First-principles data

MgCoRuTa (F-43m); PET-OMat-S (machine-learned potential); cell volume per atom 14.5 A^3/atom
Ti3Pt (Pm-3n), +2% biaxial strain in the (111) plane; HSEsol+SOC; cell volume per atom 15.6 A^3/atom [lab value: unstrained Ti3Pt (Pm-3n): volume = 15.91 Å³/atom (diffraction)]
ordered Zr$_{0.75}$Hf$_{0.25}$N (Pmm2); r2SCAN+D3(BJ)-ATM; cell volume per atom 11.9 A^3/atom
Y3Ag2In (P4/mmm); HSE; cell volume per atom 25.0 A^3/atom
CaNaP (F-43m); r²SCAN; cell volume per atom 25.7 A^3/atom
MnCoNi4 (Pmm2), at 20 GPa; PET-OMat-S (machine-learned potential); cell volume per atom 9.9 A^3/atom
Cu$_3$SeS (R3); r²SCAN; cell volume per atom 15.9 A^3/atom
WSnS$_4$ (Cm); r2SCAN+rVV10+SOC; cell volume per atom 20.9 A^3/atom
AcCsSe$_2$ (P6$_3$/mmc); LDA; cell volume per atom 36.0 A^3/atom
Mo3S2SeTe3 (Cm), at 6 GPa; r2SCAN+D3(BJ); cell volume per atom 19.9 A^3/atom
RuBr$_3$ (C2/m); rVV10; cell volume per atom 26.4 A^3/atom [lab value: RuBr3 (P63/mcm): volume = 26.69 Å³/atom (293 K, diffraction)]
CaTi2Ir2 (I4/mmm), at 7.5 GPa; r²SCAN; cell volume per atom 18.4 A^3/atom
ZnBeS$_2$ (Pmn2$_1$); GGA-PBEsol; cell volume per atom 16.5 A^3/atom
InBiAu$_2$Cu (P3m1); GGA-PBEsol; cell volume per atom 20.6 A^3/atom
SrKI$_3$ (Cmcm), under 4 GPa; PET-MAD-S 1.6 (machine-learned potential); cell volume per atom 36.8 A^3/atom
Pt$_5$PdGe$_3$ (Amm2); HSE; cell volume per atom 15.3 A^3/atom
Ga$_7$PBi$_6$ (I-4m2); BEEF-vdW; cell volume per atom 32.4 A^3/atom
YSF (Pnma), -2% biaxial strain in the (001) plane; GGA-PBEsol; cell volume per atom 19.4 A^3/atom [lab value: unstrained YSF (P63/mmc): volume = 19.75 Å³/atom (diffraction)]
AgPt$_4$ (R-3m); EAM (force field); cell volume per atom 15.2 A^3/atom
Sb$_2$S$_2$Se (Pnnm); PET-OMat-S (machine-learned potential); cell volume per atom 29.3 A^3/atom
YSc2In2N5 (Cm), +1.5% biaxial strain in the (001) plane; MACE-MPA-0 (machine-learned potential); cell volume per atom 13.0 A^3/atom
In3Ga3As2P4 (Pmm2); PET-OMAD-S (machine-learned potential); cell volume per atom 23.5 A^3/atom
Zn$_6$SeTe$_5$ (P3m1); GGA-PBEsol; cell volume per atom 27.0 A^3/atom
MgAgSb (P63mc); PET-OMAD-S (machine-learned potential); cell volume per atom 22.1 A^3/atom [lab value: MgAgSb (I-4c2): volume = 22.27 Å³/atom (diffraction)]